{"compound": "ZrHf2S6", "space_group": "R-3", "method": "vdW-DF-cx", "min. optical phonon freq. at Γ (imag. as negative) [cm-1]": 55.13}
{"compound": "GeSb2SeTe3", "space_group": "R3m", "method": "DFT (r2SCAN)", "remark": "doubtful: it includes the strain energy of another functional's geometry", "E_f [eV/atom]": -0.13}
{"compound": "GaTe", "system": "2D sheet, in-plane strain: +2.4%, biaxial", "method": "DFT (LDA)", "electron affinity [eV]": 4.07}
{"compound": "NbScBa2O6", "space_group": "P4/mmm", "system": "uniaxial strain ε = +3% along [110]", "method": "DFT (r2SCAN)", "cell volume per atom [Å^3/atom]": 14.3}
{"compound": "ordered Mg0.75Cd0.125Zn0.125O", "space_group": "P4/mmm", "system": "uniaxial strain ε = -2% along [001]", "method": "SevenNet-l3i5 (machine-learned potential)", "cell volume per atom [Å^3/atom]": 10.3}
{"compound": "AlGaNSb", "space_group": "P-6m2", "method": "revTPSS", "computed band-gap energy [eV]": 0.00}
{"compound": "TiSiC2", "space_group": "Cm", "system": "at 3 GPa", "method": "DFT (LDA)", "computed band-gap energy [eV]": 0.90}
{"compound": "ordered AlP0.5As0.5", "space_group": "R3m", "system": "-3.6% equibiaxial strain in (11-20), other strain components zero", "method": "PBE0@PBE", "computed band-gap energy [eV]": 2.28}
{"compound": "ordered In0.5Ga0.5As0.5Sb0.5", "space_group": "P3m1", "system": "[0001]–[1-100] shear strain: +4.5%", "method": "DFT-PBEsol", "remark": "without LO-TO splitting", "maximum zone-center phonon frequency (no LO-TO splitting) [cm-1]": 237}
{"compound": "NbZrC2", "space_group": "P4/mmm", "method": "PET-MAD-S 1.6 (machine-learned potential)", "E_f [eV/atom]": -0.85}
{"compound": "Ag2NiSn", "space_group": "Pm", "system": "+2.4% biaxial strain in the (001) plane", "method": "DFT-PBEsol", "cell volume per atom [Å^3/atom]": 17.0}
{"compound": "ordered WSe1.5Te0.5", "system": "2D sheet, -3% in-plane uniaxial strain perpendicular to the shortest lattice vector", "method": "DFT-PBEsol", "lattice constant a [Å]": 3.343, "b-axis lattice constant [Å]": 5.573, "mean NN distance [Å]": 2.534, "out-of-plane distance between the outermost atoms [Å]": 3.588, "shortest bond length from W to its first coordination sphere [Å]": 2.500, "longest W–X distance (X = first-shell neighbor) [Å]": 2.703}
{"compound": "4H-Ge", "system": "+1.5% isotropic strain within the (10-10) plane", "method": "PET-MAD-S 1.6 (machine-learned potential)", "min. optical phonon freq. at Γ (imag. as negative) [cm-1]": 48.19}
{"compound": "CdCl2", "space_group": "P-4m2", "method": "PBEsol+D3(BJ)", "remark": "doubtful: it includes the strain energy of another functional's geometry", "structural energy difference relative to the R-3m form [meV per atom]": 104.8}
{"compound": "ScB2AlN4", "space_group": "P-42m", "method": "DFT-PBEsol", "harmonic mean of the directional hole effective masses [m0]": 1.502}
{"compound": "Al2LaYO6", "space_group": "P-3m1", "method": "revTPSS", "me* [m0]": 0.38}
{"compound": "TiWO5", "space_group": "I4mm", "system": "at 1.5 GPa", "method": "DFT (LDA)", "cell volume per atom [Å^3/atom]": 16.9}
{"compound": "Al2B2N3P", "space_group": "P-6m2", "method": "hybrid DFT (HSE06)", "computed band-gap energy [eV]": 0.87}
{"compound": "IrPt3Ge2Si2", "space_group": "Pm", "system": "+3% biaxial strain in the (001) plane", "method": "DFT-PBE", "lattice constant a [Å]": 5.778, "b-axis lattice constant [Å]": 3.780, "lattice parameter c [Å]": 5.984, "ρ [g/cc]": 12.44, "mean NN distance [Å]": 2.455, "shortest bond length from Pt to its first coordination sphere [Å]": 2.399}
{"compound": "CdTe", "space_group": "P6_222", "method": "DFT-PBEsol", "min. optical phonon freq. at Γ (imag. as negative) [cm-1]": 16.11}
{"compound": "WTa2S6", "space_group": "Cm", "system": "+2% equibiaxial strain in (001), other strain components zero", "method": "PBE+D3(BJ)", "density of states N(E) averaged over approximately EF ± 0.2 eV [states/eV per atom]": 0.542, "elastic strain energy [meV per atom]": 11.71, "average in-plane stress (tensile positive) [GPa]": 5.147}
{"compound": "SnZnO2", "space_group": "Pmm2", "system": "under 4 GPa", "method": "PET-MAD-S 1.6+D3(BJ) (machine-learned potential)", "cell volume per atom [Å^3/atom]": 14.5}
{"compound": "ordered ZnSn0.5Ge0.5O3", "space_group": "R3", "system": "+1.5% isotropic strain within the (0001) plane", "method": "DFT (r2SCAN)", "harmonic mean of the directional hole effective masses [m0]": 3.732}
{"compound": "TaLaO4", "space_group": "P-4m2", "expt.": "TaLaO4 (P21/c): highest zone-centre phonon = 832 cm⁻¹ (polycrystal, 97.5% dense, infrared reflectivity fit)", "method": "DFT-PBE", "remark": "without LO-TO splitting", "maximum zone-center phonon frequency (no LO-TO splitting) [cm-1]": 626}
{"compound": "Mo3MnP4", "space_group": "P-6m2", "system": "under 7.5 GPa", "method": "revPBE", "density of states N(E) averaged over approximately EF ± 0.2 eV [states/eV per atom]": 0.468, "maximum spin magnetic moment on a single atom [μB]": 0.001, "spin polarization near the Fermi level [%]": 7.31}
{"compound": "ordered InAs0.5Sb0.5", "space_group": "P-4m2", "system": "with the lattice vectors of In2PSb", "method": "DFT (r2SCAN)", "min. optical phonon freq. at Γ (imag. as negative) [cm-1]": 39.67}
{"compound": "SnPbGeSi3N8", "space_group": "Pm", "system": "+1% biaxial strain in the (001) plane", "method": "DFT-PBE", "cell volume per atom [Å^3/atom]": 13.1}
{"compound": "ordered GaP0.5As0.5", "space_group": "Pm", "system": "-1.2% isotropic strain within the (010) plane", "expt.": "GaP0.5As0.5 (alloy, F-43m): smallest direct gap = 2.04 eV (polycrystal, 1e+17 carriers per cm³, 300 K, electroreflectance)", "method": "GW (G0W0 from PBE)", "computed min. direct gap [eV]": 1.589}
{"compound": "WMo3S8", "space_group": "Imm2", "method": "PBE+D3(BJ)", "lattice constant a [Å]": 3.150, "b-axis lattice constant [Å]": 24.16, "lattice parameter c [Å]": 5.456, "ρ [g/cc]": 5.823, "mean NN distance [Å]": 2.400, "shortest bond length from S to its first coordination sphere [Å]": 2.399}
{"compound": "HfSiC2", "space_group": "P3m1", "method": "GW (G0W0 from PBE)", "computed band-gap energy [eV]": 1.57}
{"compound": "Al3BN4", "space_group": "P-43m", "system": "+3.6% isotropic strain within the (001) plane", "method": "DFT-PBEsol", "remark": "without LO-TO splitting", "maximum zone-center phonon frequency (no LO-TO splitting) [cm-1]": 747}
{"compound": "scacchite (MnCl2)", "space_group": "R-3m", "expt.": "a = 3.679, c = 17.47 Å (CdCl2 type), density = 2.977 g/cm³ (C19)", "method": "rev-vdW-DF2", "remark": "not the ground state", "lattice constant a [Å]": 3.661, "lattice parameter c [Å]": 17.39, "ρ [g/cc]": 3.106, "mean NN distance [Å]": 2.530}